Calculated properties

PBEsol+DMFT gives SrMnAs (P4/nmm) (at 4.5 GPa) a largest lasting moment of a d shell in the paramagnet of 2.328 μB and a largest instantaneous moment of a d shell of 2.832 μB.
r2SCAN meta-GGA predicts that Sn2GeSeTe2 (P3m1) (-3% biaxial strain in the (0001) plane) has a strain normal to the (0001) plane of 4.618 %.
HSE06 hybrid DFT gives NiRb3H6 (Fm-3m) a density of states within about 0.2 eV of the Fermi level of 0.195 states/eV per atom.
HSE06 hybrid DFT predicts that Sc2Cs2As2O (I4/mmm) (remark: doubtful: it includes the strain energy of another functional's geometry) has a formation energy of -1.62 eV/atom.
HSE06 hybrid DFT gives Ir8AgAu (P2/m) a formation energy of 0.16 eV/atom.
HSE06 hybrid DFT gives Al2AgCuTe4 (P1) (under biaxial strain of +1% in the (001) plane) a calculated smallest direct gap of 0.820 eV, an energy relative to the unstrained cell of 1.357 meV/atom and a mean in-plane stress, positive in tension of 1.098 GPa.
HSE06 hybrid DFT predicts that ZnBe2SSe2 (Cmc2_1) has a calculated band gap of 4.18 eV.
BEEF-vdW gives Lu3Co2Zn (P4/mmm) a calculated band gap of 0.00 eV.
Measurements on MgSiN2 (Pna21) find a bulk modulus of 184 GPa (powder). r2SCAN meta-GGA gives magnesium silicon nitride (MgSiN2) (Cm) a bulk modulus of 187 GPa.
DFT (PBEsol) gives AlHg2LiSe4 (I-4) a lattice constant a of 5.873 Å, a lattice constant c of 11.92 Å, a density of 6.066 g/cm³ and a mean distance to the nearest neighbour of 2.483 Å.
HSE06+D3 gives C2H4FNS (P-1) a calculated smallest direct gap of 4.225 eV.
MACE-MPA-0 (machine-learned potential) predicts that Ti3TaCN (Amm2) (remark: without LO-TO splitting) has a highest zone-center phonon of 607 cm-1.
DFT (PBEsol) gives Ru4Pt2NiAl7 (C2/m) a volume of 13.1 Å³/atom.
DFT (PBEsol) gives SnNi4Sb (P4mm) (under +4.5% shear between [001] and [110]) a density of states within about 0.2 eV of the Fermi level of 0.689 states/eV per atom, an energy relative to the unstrained cell of 4.149 meV/atom and a shear stress of 2.022 GPa.
r2SCAN meta-GGA predicts that Ba4SiGe3 (Cm) (+1.6% uniaxial strain along [010], other dimensions held) has a density of states within about 0.2 eV of the Fermi level of 0.276 states/eV per atom, an energy relative to the unstrained cell of 1.523 meV/atom and a uniaxial stress, positive in tension of 0.926 GPa.
r2SCAN meta-GGA predicts that AlFeOsTi (F-43m) (under biaxial strain of +1.2% in the (001) plane) has a volume of 13.5 Å³/atom.
Experiment gives C6H10O6 (C2) a volume of 9.23 Å³/atom (296 K, diffraction). rVV10 predicts that C6H10O6 (C2) has a volume of 8.7 Å³/atom.
Experimentally, unstrained CdO (Fm-3m) has a volume of 12.95 Å³/atom (diffraction). DFT-LDA predicts that wurtzite cadmium(II) oxide (uniaxial strain ∥ [11-20]: -1%) has a volume of 15.4 Å³/atom.
r2SCAN meta-GGA gives Pt5Fe (Cmmm) (non-spin-polarized) a density of states within about 0.4 eV of the Fermi level of 1.659 states/eV per atom.
As measured, unstrained Bi2O2Se (I4/mmm) has a hole mass of 2.41 m_e (single crystal, longitudinal, ARPES). HSE06 hybrid DFT predicts that bismuth oxyselenide (Bi2O2Se) (I4/mmm) (uniaxial strain ∥ [100]: -0.75%) has a calculated smallest direct gap of 2.159 eV, a hole mass (harmonic mean over directions) of 0.453 m_e, an energy relative to the unstrained cell of 0.440 meV/atom and a uniaxial stress, positive in tension of -1.007 GPa.
r²SCAN-L gives RhMnZr2 (Immm) (remark: doubtful: it includes the strain energy of another functional's geometry) an energy relative to the P4/mmm order with 33% unlike pairs of 43.60 meV/atom.
HSE06 hybrid DFT predicts that Au3Ga2 (P-3m1) (remark: doubtful: it includes the strain energy of another functional's geometry) has a formation energy of -0.15 eV/atom.
DFT (PBEsol) gives Cu3Au-type SnPd3 a shear modulus (Hill average) of 67.55 GPa, a Young's modulus (Hill average) of 180.0 GPa, an elastic constant C11 of 246.2 GPa, an elastic constant C12 of 145.8 GPa, an elastic constant C44 of 82.45 GPa and a Poisson's ratio (Hill average) of 0.333.
Experimentally, unstrained PdMn (P4/mmm) has a volume of 14.84 Å³/atom (diffraction). DFT (PBEsol) predicts that PdMn (P4/mmm) (uniaxial strain ∥ [001]: +0.75%) has a volume of 14.0 Å³/atom.